DFT results

| Crystal | Space group | System | Theory | Remark | Result | expt. |
|---|---|---|---|---|---|---|
| TiCoSi | P4/nmm | at 10 GPa | LDA | - | density of states within about 0.2 eV of the Fermi energy 0.800 states/eV per atom | - |
| Zn<sub>5</sub>Ga<sub>2</sub>Ag | #139 | - | HSE03 | doubtful | density of states within about 0.2 eV of the Fermi energy 0.264 states/eV per atom | - |
| MgCaSbH | #129 | in the unit cell of CaMgBiH | GGA-PBEsol | without LO-TO splitting | highest-frequency Γ mode without LO–TO splitting 750 cm-1 | - |
| Ga<sub>2</sub>InBP<sub>4</sub> | #6 | in the unit cell of InGa<sub>2</sub>BAs<sub>4</sub> | GGA-PBEsol | without LO-TO splitting | highest-frequency Γ mode without LO–TO splitting 545 cm-1 | - |
| PbZrZnO<sub>5</sub> | #2 | - | BLYP | doubtful: it includes the strain energy of another functional's geometry | formation energy per atom -1.95 eV/atom | - |
| AlGa<sub>2</sub>P<sub>2</sub>As | #119 | -1.5% biaxial strain parallel to (001) | HSE | - | theoretical bandgap 1.98 eV | - |
| RhZrTi<sub>4</sub> | #123 | - | HSE | - | density of states within about 0.2 eV of the Fermi energy 0.565 states/eV per atom | - |
| Y<sub>6</sub>P<sub>3</sub>TeS<sub>2</sub> | #12 | shear strain of +1.12% between the [100] and [010] directions | optB86b-vdW | - | density of states within about 0.4 eV of the Fermi energy 0.344 states/eV per atom | - |
| SiS<sub>2</sub> | #140 | - | r²SCAN | - | formation energy per atom 0.30 eV/atom | SiS2 (Ibam): formation enthalpy = -250 kJ/mol, or -0.88 eV/atom (298 K, thermochemical tables) |
| HgMg4SSe4 | R3m | - | HSE | - | theoretical bandgap 1.70 eV | - |
| Sr2As2O2Te3 | C2/m | - | r2SCAN+D4 | - | reciprocal of the direction-averaged inverse hole effective mass 0.230 m_e | - |
| LiNbO3-type ZnTiO3 | R3c | -1.5% uniaxial strain along [0001] | HSE | - | theoretical bandgap 4.57 eV | unstrained ZnTiO3 (R-3): band gap = 3.1 eV |
| Au<sub>8</sub>NiMnSc<sub>2</sub> | #139 | - | PET-OMat-S (machine-learned potential) | - | bulk modulus K 121 GPa | - |
| Al<sub>3</sub>CuNiCo | #38 | - | BLYP | - | theoretical bandgap 0.00 eV | - |
| AuInSb<sub>2</sub> | #25 | in the unit cell of InGaSb<sub>2</sub> | HSE | - | theoretical bandgap 0.00 eV | - |
| AgMn2InTe4 | I-42m | -0.75% biaxial strain in the (001) plane | PBEsol+DMFT | - | theoretical bandgap 1.17 eV | - |
| Cu<sub>4</sub>SiP | #166 | - | r²SCAN | - | density ρ 6.379 g/cm³; average distance from each atom to its closest neighbor 2.356 Å; unit cell dimension a 3.853 Å; c-axis lattice parameter 19.03 Å; average distance from the Cu site to its first coordination shell 2.518 Å | - |
| Cd4SSeTe2 | R3m | - | r²SCAN | without LO-TO splitting | highest-frequency Γ mode without LO–TO splitting 267 cm-1 | - |
| GaPt<sub>2</sub>Zr<sub>2</sub>Sb | #122 | P = 1 GPa | r²SCAN | - | lowest zone-center optical phonon frequency (negative if imaginary) 99.48 cm-1 | - |
| TlAgNa<sub>2</sub>Br<sub>6</sub> | #146 | - | GGA-PBEsol | - | isotropic shear modulus μ (Hill approximation) 6.74 GPa; Young's modulus (Voigt–Reuss–Hill average) 18.62 GPa; C<sub>11</sub> 34.94 GPa; C<sub>12</sub> 22.41 GPa; C<sub>13</sub> 21.19 GPa; C<sub>33</sub> 34.65 GPa | - |
| CaIrPtO6 | P312 | - | GGA-PBEsol | - | lowest zone-center optical phonon frequency (negative if imaginary) 156.9 cm-1 | - |
| AlBN<sub>2</sub> | #115 | - | r²SCAN | - | lowest zone-center optical phonon frequency (negative if imaginary) 446.0 cm-1; average κ<sub>L</sub> at 300 K 96.31 W/m·K; κ<sub>L</sub> perpendicular to c at 300 K 104.0 W/m·K; c-axis κ<sub>lat</sub> at 300 K 81.01 W/m·K; mean κ<sub>lat</sub> of the monoisotopic crystal at T = 300 K 98.83 W/m·K | - |
| SnCuAs<sub>2</sub> | #122 | - | LDA | - | volume per atom 23.0 Å³ per atom | - |
| BiBa<sub>2</sub>I | #166 | - | GGA-PBEsol | - | bulk modulus K 21 GPa | - |
| Hg<sub>3</sub>CdRh<sub>2</sub> | #65 | - | r²SCAN | - | lowest zone-center optical phonon frequency (negative if imaginary) 57.46 cm-1 | - |
| Sc<sub>2</sub>Y<sub>2</sub>Si<sub>2</sub>N | #139 | - | GGA-PBEsol | - | lowest zone-center optical phonon frequency (negative if imaginary) 119.1 cm-1; 300 K lattice-scattering resistivity in the basal plane 72.37 μΩ-cm; phonon-limited resistivity along the c axis at 300 K 88.04 μΩ-cm; EPC constant λ 0.413; average distance an electron travels between collisions at 300 K 2.840 nm | - |
| TaMoCo6 | P-6m2 | - | AM05 | - | density of states within about 0.2 eV of the Fermi energy 0.986 states/eV per atom | - |
| HgCd<sub>2</sub>MgSe<sub>4</sub> | #121 | -1.2% biaxial strain parallel to (001) | GGA-PBEsol | without LO-TO splitting | highest-frequency Γ mode without LO–TO splitting 286 cm-1 | - |
| TaNbAu2 | P4/mmm | on the lattice of TaNbPd2 | GGA-PBEsol | - | density of states within about 0.2 eV of the Fermi energy 0.737 states/eV per atom; direction-averaged Drude plasma frequency 7.174 eV; intraband plasma energy for polarisation parallel to the basal plane 7.820 eV; ħω_p,c 5.667 eV; ⟨ρλ⟩ (orientational average) 6.628 10⁻¹⁶ Ω m²; product of resistivity and electron mean free path in the ab plane 5.429 10⁻¹⁶ Ω m² | - |
| Au<sub>2</sub>SnSb | #6 | - | SevenNet-0 (machine-learned potential) | - | bulk modulus K 74 GPa | - |
| Te<sub>4</sub>AsP<sub>3</sub>I<sub>4</sub> | #156 | - | HSE06+D3 | - | theoretical bandgap 1.27 eV | - |
| ZrSnCl<sub>6</sub> | #148 | under uniaxial strain of -0.8% in the [0001] direction | PET-MAD-S 1.6 (machine-learned potential) | - | strain-induced change in total energy 0.123 meV per atom; applied uniaxial stress (σ > 0 for tension) -0.178 GPa | - |